Calculated properties

Crystal	Symmetry	Case	measured	Theory	Atomic volume [Å³ per atom]
MoVS4	P-6m2, no. 187	biaxially strained by +3% in the (0001) plane	-	PBE+D3(BJ)	17.7
ZrMoO5	Pm, no. 6	biaxially strained by -1% in the (010) plane	-	revPBE	14.0
HfTi2NiSi4	Pm, no. 6	biaxially strained by -2% in the (010) plane	-	PBEsol	14.1
Ge2SiC	P-6m2	at 1.5 GPa	-	GFN1-xTB (tight binding)	23.3
LiF	Pm-3m	-	LiF (Fm-3m): volume = 8.17 Å³/atom (diffraction)	LDA	7.7
hexagonal antiperovskite LiBa3N	-	-	-	optB88-vdW	37.9
B20 OsSi	-	-	volume = 13.22 Å³/atom (diffraction)	PET-OMat-S (machine-learned potential)	13.8
TiTaS4	P-6m2	at 0.5 GPa	-	rev-vdW-DF2	19.0
monoclinic Na3YCl6	P21/c	-	volume = 25.23 Å³/atom (293 K, diffraction)	r2SCAN	24.8
GeSi5C6	P31m, no. 157	biaxially strained by +0.5% in the (10-10) plane	-	LDA	10.4
LuH3O3	P63, no. 173	-	-	PET-MAD-S 1.6 (machine-learned potential)	8.1
GeSi5N8	I-4, no. 82	biaxially strained by +0.8% in the (001) plane	-	PBE	10.1
CdHgTe2	P4/mmm, no. 123	-	-	PET-OMat-S (machine-learned potential)	28.9
YInGaN3	I4mm, no. 107	-	-	PET-OMat-S (machine-learned potential)	12.8
BiSbSTe2	R3m, no. 160	-	-	PBEsol+D3(BJ)	27.7
Zn6GaSb	P-6m2, no. 187	-	-	PET-OMAD-S (machine-learned potential)	17.1